First-principles data

Task: estimate the AM05 result for Al₃Ni₂ (R3̄m).
Answer: mean atomic volume 12.9 Å3/atom

As measured, AlScO3 (Pnma) has a volume of 9.30 Å³/atom (293 K, diffraction).
Q: What does PBE give for AlScO3 (C2/m)?
A: The mean atomic volume is 10.7 Å3/atom.

Experiment gives InN (P63mc) a volume of 15.39 Å³/atom (diffraction).
Task: estimate the SCAN result for cubic InN.
Answer: mean atomic volume 15.6 Å3/atom

Q: What does PET-OMAD-S+D3(BJ) (machine-learned potential) give for WMoSTe₂Se (Pmn2₁)?
A: The mean atomic volume is 20.3 Å3/atom.

Q: What does PBE give for Ti₂Pt₂SiGe (P4̄m2)?
A: The mean atomic volume is 17.5 Å3/atom.

Task: estimate the RPBE result for AuCuSn₈ (C222).
Answer: mean atomic volume 26.7 Å3/atom

As measured, LiZnN (F-43m) has a volume of 9.67 Å³/atom (diffraction).
Q: What does PBEsol give for Nowotny–Juza LiZnN?
A: The mean atomic volume is 9.6 Å3/atom.

Task: estimate the PBEsol result for TiVSi₄ (Amm2).
Answer: mean atomic volume 13.3 Å3/atom

Q: What does PBEsol give for TiAg₃ (Pm3̄m)?
A: The mean atomic volume is 17.0 Å3/atom.

Task: estimate the r2SCAN result for AlI₃O₉ (P6₃).
Answer: mean atomic volume 14.2 Å3/atom

Q: What does PBEsol give for HfTeH₂ (P4/mmm)?
A: The mean atomic volume is 20.3 Å3/atom.

Task: estimate the PBE result for Mg₂GeSiO₆ (R3).
Answer: mean atomic volume 9.5 Å3/atom